DFT results

KLaFeO4 in P4/nmm
functional: r2SCAN+U
mean atomic volume: 14 Å3/atom

AgAsS2 in P21/c
functional: DFT (PBE)
mean atomic volume: 23 Å3/atom
expt.: AgAsS2 (R-3): volume 21.44 Å³/atom (diffraction)

MgP2O6 in C222
functional: hybrid DFT (HSE06)
mean atomic volume: 14 Å3/atom

BNa2O3Rb in Pmmn
functional: DFT (PBE)
mean atomic volume: 14 Å3/atom
expt.: volume 13.81 Å³/atom (diffraction)

TlOsF6 in R-3
functional: DFT (r2SCAN)
mean atomic volume: 16 Å3/atom

GdPPd in P63/mmc
functional: DFT (r2SCAN)
mean atomic volume: 19 Å3/atom

KO2Pt in Cmcm
functional: DFT (r2SCAN)
mean atomic volume: 19 Å3/atom

Au2PbS2 in P41212
functional: DFT (r2SCAN)
mean atomic volume: 25 Å3/atom

BaFe2O2S2 in Pmna
functional: DFT (r2SCAN)
mean atomic volume: 20 Å3/atom

Ag2LiS3Sb in Cc
functional: r2SCAN+rVV10
mean atomic volume: 21 Å3/atom

CuGe2N3 in Cmc21
functional: DFT (r2SCAN)
mean atomic volume: 11 Å3/atom

Pd2RuZr6 in I4/mcm
functional: DFT (r2SCAN)
mean atomic volume: 20 Å3/atom

LiS2Sc in Pm
functional: DFT (r2SCAN)
mean atomic volume: 18 Å3/atom

DyKS2 in R-3m
functional: r2SCAN+rVV10
mean atomic volume: 25 Å3/atom
expt.: volume 25.68 Å³/atom (294 K, diffraction)

AsBa2I in R-3m
functional: DFT (PBE)
mean atomic volume: 43 Å3/atom

antiferrodistortive O3SrTi
functional: DFT (r2SCAN)
mean atomic volume: 12 Å3/atom
expt.: volume 11.84 Å³/atom (diffraction)